Task: estimate the PBEsol result for WC-type NbN [P-6m2].
Answer: elastic modulus C33 809.8 GPa and elastic modulus C44 233.5 GPa

Task: estimate the PBEsol result for MgCdHgSe3 [P3m1] (remark: doubtful: the gap is so narrow that the bands may be inverted).
Answer: hole eff. mass (directional harmonic avg.) 0.079 m0

Task: estimate the PET-OMat-S (machine-learned potential) result for In2TlGaTe4 [I222] (-1.2% biaxial strain in the (100) plane).
Answer: V/N 32.6 Å^3/atom

Q: What does SevenNet-l3i5 (machine-learned potential) give for ordered AlP0.5As0.5 [R3m]?
A: The elastic modulus C44 is 30.84 GPa, the Hill-averaged Poisson ratio is 0.301, the Vickers hardness (empirical model) is 5.381 GPa, the polycrystalline P-wave velocity is 6.439 km/s, the polycrystalline transverse sound velocity is 3.438 km/s and the θD from elastic constants is 408.0 K.

Task: estimate the PET-OMat-S (machine-learned potential) result for Ti2NbCN2 [I4mm].
Answer: lowest zone-center optical phonon frequency (negative if imaginary) 172.6 cm^-1

Q: What does rSCAN give for ScBN2 [P4/mmm]?
A: The Fermi velocity averaged over the Fermi surface is 4.605 10⁵ m/s.

Experimentally, Cs2TeCl6 (Fm-3m) at ambient pressure has a volume of 31.65 Å³/atom (diffraction).
Q: What does r2SCAN give for Cs2TeCl6 [Fm-3m] (at 1 GPa)?
A: The V/N is 30.7 Å^3/atom.

Task: estimate the PBE result for L12 LuAl3 (-1% biaxial strain in the (001) plane).
Answer: V/N 18.2 Å^3/atom

Q: What does PBE0@PBE give for ordered Ba0.5Sr0.5ZrO3 [P4/mmm]?
A: The theoretical VBM–CBM gap is 5.91 eV.

Task: estimate the PBEsol result for HfVS4 [I-4m2] (at 5 GPa).
Answer: net spin moment 0.05 μB per atom

Q: What does PBEsol give for ordered Cd0.5Zn0.5Se0.5Te0.5 [P3m1] (-0.8% uniaxial strain along [11-20])?
A: The a is 4.295 angstrom, the c is 7.051 angstrom, the volumetric mass density is 5.699 g/cc, the average nearest-neighbor distance ⟨dNN⟩ is 2.537 angstrom, the shortest Cd–neighbor distance in the first coordination shell is 2.636 angstrom and the d_max from Cd to its first coordination shell is 2.803 angstrom.

Task: estimate the PBE+D3(BJ) result for ordered NbW0.5Mo0.5Se4 [Imm2].
Answer: formation energy -0.72 eV per atom